Calculated properties

Compound; Space group; System; measured; Functional; Remark; Result
NbZrCN; P4/mmm, #123; -; -; PBEsol; -; "D(E) averaged from about 0.2 eV below to about 0.2 eV above E_F 0.360 states/eV per atom; ⟨v_F⟩ 7.846 10⁵ m/s; G_H 185.4 GPa; Young's modulus E in the Hill approximation 458.7 GPa; single-crystal elastic constant C11 548.8 GPa; single-crystal elastic constant C12 228.1 GPa"
KYS₂; R3̄m, #166; at a pressure of 1 GPa; -; CHGNet 0.3.0+D3(BJ) (machine-learned potential); -; lowest zone-center optical phonon frequency (negative if imaginary) 94.81 cm⁻¹
Mo₇CrN₈; P3m1, #156; -; -; SevenNet-l3i5 (machine-learned potential); -; volume 10.0 Å^3/atom
Fe₄Co₃Ni; P4/mmm, #123; ordered, space group P4/mmm, 50% unlike pairs; -; PET-OMat-S (machine-learned potential); -; volume 11.5 Å^3/atom
InGa₂N₃; P6₃mc, #186; under biaxial strain of -1% in the (0001) plane; -; PBE; -; volume 13.0 Å^3/atom
ordered Sn₀.₁₂₅Ge₀.₇₅Si₀.₁₂₅; Cm, #8; under biaxial strain of +1.5% in the (001) plane; -; PET-OMAD-S (machine-learned potential); -; volume 24.2 Å^3/atom
NiFe; R3̄m, #166; -; Fe0.5Ni0.5 (alloy, Fm-3m): saturation moment per atom = 1.56 μB (single crystal, 300 K, disordered, volume magnetization); PBEsol; -; magnetic moment per atom 1.54 μB/atom
GaAl₅P₆; P3m1, #156; -; -; PBE; without LO-TO splitting; top zone-centre optical mode 469 cm⁻¹
TiMo2NbO8; Immm; -; -; CHGNet 0.3.0 (machine-learned potential); doubtful: it relaxed to a cell whose proportions differ from the given one's by over 8%; volume 12.0 Å^3/atom
PbHgTe₂; P4/mmm, #123; -; -; MACE-MPA-0 (machine-learned potential); -; bulk modulus K 35 GPa
SnCdO₂; P4mm, #99; -; -; r²SCAN+rVV10; -; computed minimum vertical band gap 1.255 eV
stishovite (silica); P4₂/mnm, #136; -; formation enthalpy = -874.4 kJ/mol (stishovite, 298 K); LDA; doubtful: it includes the strain energy of another functional's geometry; E_f -3.06 eV per atom
epsilon-indium monoselenide; -; -; band gap = 1.31 eV (4 K, near-band-edge photoluminescence peak); revPBE+D3; doubtful: the gap is so narrow that the bands may be crossed or inverted; computed E_gap 0.10 eV
RuCoAl₂; I4₁/amd, #141; -; -; PBEsol; -; "volumetric mass density 7.220 g/cm^3; average distance from each atom to its closest neighbor 2.486 Å; unit-cell edge length a 5.825 Å; c-axis lattice parameter 11.60 Å"
GeMnAlO₄; Pnma, #62; -; -; PBE+U; -; volume 11.8 Å^3/atom
Hf; Fm-3m; -; -; PBE+SOC; doubtful: it includes the strain energy of another functional's geometry; energy with respect to the hexagonal close-packed structure 70.28 meV per atom